{"compound": "cubic TiS₂", "space_group": "Fd-3m", "system": "uniaxial strain ε = -1.6% along [001]", "method": "r²SCAN", "cell volume per atom [Å³ per atom]": 19.5, "experiment": "unstrained TiS2 (C2/m): volume 39.12 Å³/atom (diffraction)"}
{"compound": "copper tantalum antimonide CuTa₂Sb₃", "space_group": "P-4m2", "method": "SOGGA", "elastic stiffness c33 [GPa]": 276.7, "elastic stiffness c44 [GPa]": 91.41, "Hill-averaged Poisson ratio": 0.257, "vL (polycrystal) [km s⁻¹]": 4.774, "transverse acoustic velocity vT in polycrystalline form [km s⁻¹]": 2.729, "Debye temperature from elastic wave velocities [K]": 338.0}